{"compound": "Rh5La7", "space_group": "Cm, monoclinic", "method": "r2SCAN", "theoretical Eg [eV]": 0.00}
{"compound": "Na2MgSiO4", "space_group": "Pc", "method": "HSE06", "theoretical Eg [eV]": 5.64}
{"compound": "Cs2Te", "space_group": "Pnma, orthorhombic", "measured": "band gap = 3.3 eV", "method": "HSE06", "theoretical Eg [eV]": 2.71}
{"compound": "CdMg2SeS2", "space_group": "Cmc21, orthorhombic", "method": "HSE06", "theoretical Eg [eV]": 3.39}
{"compound": "Zn4Ag8Nd", "space_group": "I4/mmm, tetragonal", "method": "r2SCAN", "remark": "4f levels left out", "theoretical Eg [eV]": 0.00}
{"compound": "AgZnGaSe3", "space_group": "C2221", "method": "r2SCAN", "theoretical Eg [eV]": 1.01}
{"compound": "Cd2GeO4", "space_group": "R-3, rhombohedral", "measured": "Cd2GeO4 (amorphous): optical gap = 3.4 eV", "method": "HSE06", "theoretical Eg [eV]": 3.08}
{"compound": "Be3ZnTe4", "space_group": "P-43m, cubic", "method": "HSE06", "theoretical Eg [eV]": 2.64}
{"compound": "Cu2CdSnTe4", "space_group": "I-42m", "method": "r2SCAN", "remark": "without spin-orbit coupling", "theoretical Eg [eV]": 0.16}
{"compound": "B2CS", "space_group": "I-42d, tetragonal", "method": "DD-r2SCANH", "theoretical Eg [eV]": 2.41}
{"compound": "Ag2S3", "space_group": "Fdd2", "method": "r2SCAN+rVV10", "theoretical Eg [eV]": 0.97}
{"compound": "BaLiP", "space_group": "P63/mmc, hexagonal", "method": "HSE06", "theoretical Eg [eV]": 1.68}
{"compound": "MnTl2Cl4", "space_group": "I4/mmm, tetragonal", "method": "HSE06", "theoretical Eg [eV]": 4.40}
{"compound": "Ga2Si2O7", "space_group": "C2/c", "method": "HSE06", "theoretical Eg [eV]": 5.98}
{"compound": "C5N4", "space_group": "R3c, rhombohedral", "method": "HSE06", "theoretical Eg [eV]": 7.71}
{"compound": "AlZnGd3S7", "space_group": "P63, hexagonal", "method": "HSE06", "theoretical Eg [eV]": 3.23}
{"compound": "Cd2AsI", "space_group": "I-42d", "method": "HSE06", "theoretical Eg [eV]": 1.49}
{"compound": "Ag3K2RbP2", "space_group": "R-3m, rhombohedral", "method": "HSE06", "theoretical Eg [eV]": 1.70}
{"compound": "CoFe4SiB2", "space_group": "I4/mcm, tetragonal", "method": "r2SCAN", "theoretical Eg [eV]": 0.00}
{"compound": "CdPrCsTe3", "space_group": "Cmcm, orthorhombic", "method": "r2SCAN+rVV10", "remark": "4f levels left out", "theoretical Eg [eV]": 1.76}
{"compound": "BaGeO3", "space_group": "P-1, triclinic", "method": "r2SCAN", "theoretical Eg [eV]": 4.07}
{"compound": "AlI3O9", "space_group": "P63, hexagonal", "method": "HSE06", "theoretical Eg [eV]": 4.94}
{"compound": "calcite LuBO3", "space_group": "R-3c, rhombohedral", "method": "G0W0 with spin-orbit coupling", "theoretical Eg [eV]": 7.93}
{"compound": "ZnCN2", "space_group": "I-42d, tetragonal", "measured": "band gap = 4.32 eV (indirect gap)", "method": "DD-r2SCANH with spin-orbit coupling", "theoretical Eg [eV]": 6.08}